Task: estimate the PBE result for Cr3Si-type Ti₃Hg.
Answer: cell volume per atom 17.5 A^3/atom
Experimentally, it has a volume of 17.44 Å³/atom (diffraction).

Task: estimate the PBE result for ordered Hf₀.₅Ti₀.₅Ge (Pmma, No. 51) (under uniaxial strain of -2.4% in the [001] direction).
Answer: cell volume per atom 17.7 A^3/atom

Q: What does PBE give for CuPt-ordered In₀.₅Ga₀.₅Sb?
A: The cell volume per atom is 33.3 A^3/atom.

Q: What does PBEsol give for InGaAsP (R3m)?
A: The cell volume per atom is 24.0 A^3/atom.